Calculated properties

We ran HSE06 hybrid DFT on trigonal AlBPN (#156) and found that its formation energy per atom is -0.83 eV atom⁻¹.

We ran r²SCAN+rVV10 on the (110) tetragonal SnAgNaTe2 surface (#129) (remark: perhaps lowered by a distortion) and found that its surface energy is 0.40 J/m^2.

When trigonal Bi2Te (#164) is calculated with r²SCAN+rVV10, the formation energy per atom is -0.15 eV atom⁻¹.

When Sc2CoGa (P4/mmm) is calculated with r2SCAN meta-GGA, the compression modulus is 93 GPa.

We ran r2SCAN meta-GGA on the (01-18) rhombohedral SnGaCo surface (#166) (no spin) and found that its surface energy is 1.05 J/m^2.

When the (111) tetragonal GaNiBaO surface (#129) (no spin) is calculated with r2SCAN meta-GGA, the surface energy is 0.96 J/m^2.

When Nb6BiTe (Pm-3) is calculated with revTPSS, the average volume per atom is 18.4 Å3/atom.

We ran r2SCAN meta-GGA on rhombohedral yttrium oxide fluoride and found that its compression modulus is 146 GPa.

When CaSiP2 (Fdd2) is calculated with r²SCANh, the magnetic moment is 0.00 μB/atom.

We ran r²SCAN+rVV10 on the (001) surface of Ag5Bi4S9 (I4/mmm) and found that its surface energy is 0.52 J/m^2.

We ran r²SCAN+rVV10 on hexagonal CoLiP (#189) (face: (0 0 1)) and found that its {0001} Wulff area fraction is 1 %.

We ran r²SCANh on monoclinic TcMg16As7N24 (#6) and found that its average volume per atom is 12.1 Å3/atom.

When MgV2O6 (C2/m) is calculated with r2SCAN meta-GGA, the average volume per atom is 12.9 Å3/atom. In the lab, it shows a volume of 11.28 Å³/atom (diffraction).

When a He_i center in tetragonal Ni7Zr4Si8 (#111) is calculated with DFT (PBEsol), the Eb of one added He atom is -2.41 eV, the relaxation volume Ω_rel of an interstitial helium atom is 5.8 Å³ and the change in total magnetic moment of the cell on adding one He atom is 0.00 μB.

When tetragonal HfGeSe (#129) is calculated with r²SCAN+rVV10, the compression modulus is 121 GPa.

When TaNbO5 (Pnma) is calculated with r2SCAN meta-GGA, the compression modulus is 186 GPa.